Computed values

formula  space group  system  measured  method  remark  result
tetragonal MgCd2Ir2Ag  I4mm  -  -  PBEsol  -  DOS within ~0.4 eV of E_F 0.494 states/eV per atom; highest Γ-point phonon frequency of the simulation cell 295.7 cm^-1; mixing energy relative to Mg3Ir2Ag and Cd3Ir2Ag in the P4/mmm structure -6.636 meV per atom
orthorhombic ZnVAlO4  Imma  -  -  r2SCAN  -  volume 10 Å³ per atom
1T-NbTe2  P-3m1  uniaxial strain ε = +2.25% along [11-20]  unstrained NbTe2 (C2/m): volume = 26.20 Å³/atom (diffraction)  r2SCAN+D3(BJ)  -  volume 27 Å³ per atom
tetragonal Co2HfSi2  I4/mmm  [100]–[001] shear strain: +1.2%  -  AM05  -  calculated bandgap 0.0 eV
LiAlSe2  P-3m1  -  -  r2SCAN  -  electron band mass 0.37 m_e
orthorhombic VAu  Pmma  -  -  PET-OMAD-S (machine-learned potential)  -  bulk modulus B_0 199 GPa
tetragonal TaRuCu2  I4/mmm  -  -  PBEsol  -  θ_D from elastic constants 347.0 K
orthorhombic TiNiGe  Pnma  under biaxial strain of +1.5% in the (001) plane  -  HISS  -  total energy per atom referenced to zero strain 5.433 meV per atom; average in-plane normal stress (+ tensile, − compressive) 4.424 GPa
Ta3Nb5  P4/mmm  -  -  AM05  -  formation energy 0.0 eV atom⁻¹
hexagonal Hf2OS  P6_3/mmc  -  -  WC  -  formation energy -1.8 eV atom⁻¹
orthorhombic ScIn3O4Cl2Br2  Fmm2  -  -  r2SCAN+D3(BJ)  -  density 4.691 g cm⁻³; ⟨d_NN⟩ 2.264 Å; lattice parameter along the a axis 7.146 Å; b-axis lattice constant 8.057 Å; lattice parameter c 16.82 Å; average distance from Sc to its 4 nearest neighbors 2.104 Å
Y2BiO2  I4/mmm  +4.5% uniaxial strain along [100]  -  r2SCAN  doubtful: the k-mesh, or the interpolation on it, may be too coarse; without LO-TO splitting  highest Γ-point phonon frequency 531 cm^-1
tetragonal Mg2Y3Li  P4/mmm  -  -  PBEsol  -  bulk modulus B_0 39 GPa
NiPt5Fe2  I4/mmm  -  -  LDA  -  net spin moment 1.1 μ_B/atom
hexagonal CsY2TlSe4  P-6m2  -  -  PBEsol  -  θ_D from elastic constants 214.0 K
rhombohedral Zr3N2  R-3m  uniaxial strain ε = +1.2% along [1-100]  -  r2SCAN  -  softest optical mode frequency at q = 0 (negative if unstable) 98.54 cm^-1
tetragonal GaAl4As4Sb  I-4m2  -  -  PET-MAD-S 1.6 (machine-learned potential)  -  Hill-averaged shear modulus G_H 36.93 GPa; isotropic Young's modulus in the Voigt–Reuss–Hill (VRH) scheme 92.74 GPa; stiffness matrix element C11 117.7 GPa; stiffness matrix element C12 24.83 GPa; stiffness matrix element C13 46.79 GPa; stiffness matrix element C33 96.82 GPa
orthorhombic B4PAsSb2  Amm2  -  -  vdW-DF3-opt2  -  volume 15 Å³ per atom
Rh2Sn3Pb  Fmm2  -  -  HSE06  -  volume 20 Å³ per atom
orthorhombic TiRu3RhAl3  Amm2  -  -  OFR2  -  DOS within ~0.2 eV of E_F 0.484 states/eV per atom
hexagonal YHfB4  P6/mmm  -  -  PET-OMat-S (machine-learned potential)  -  volume 11 Å³ per atom
rhombohedral Sr2AsBr  R-3m  under biaxial strain of +3.6% in the (0001) plane, other dimensions fixed  -  LDA  -  calculated bandgap 1.1 eV
kesterite Ag2ZnSnTe4  -  -  -  PBEsol  -  softest optical mode frequency at q = 0 (negative if unstable) 30.08 cm^-1
BeZnS2  P-4m2  -  -  SCAN  -  formation energy -1.1 eV atom⁻¹
orthorhombic TaSbV2O10  Amm2  -  -  LDA+U  doubtful  electron band mass 2.16 m_e
InGaAl2N4  P-42m  at 5 GPa  -  LDA  -  volume 11 Å³ per atom
tetragonal KTlH2F4  I422  -  -  B3LYP  without LO-TO splitting  highest Γ-point phonon frequency 1302 cm^-1
monoclinic Ba2CdB2O6  C2/m  -  -  r2SCAN  -  min. Ba–1NN distance 2.759 Å; longest Ba–X distance (X = first-shell neighbor) 2.919 Å
SrAuCuGe2  I-4m2  +0.75% biaxial strain in the (001) plane  -  HSE12  without LO-TO splitting  highest Γ-point phonon frequency 227 cm^-1
MgPtIn  F-43m  -  -  MS2  -  DOS within ~0.2 eV of E_F 0.437 states/eV per atom; average Fermi velocity 9.190 10⁵ m/s
orthorhombic Cd3Se2Te  C222  -  -  Stillinger-Weber (force field)  -  volume 30 Å³ per atom
Rb2LaYO4  P2/m  -  -  HSE06  -  highest Γ-point phonon frequency of the simulation cell 487.3 cm^-1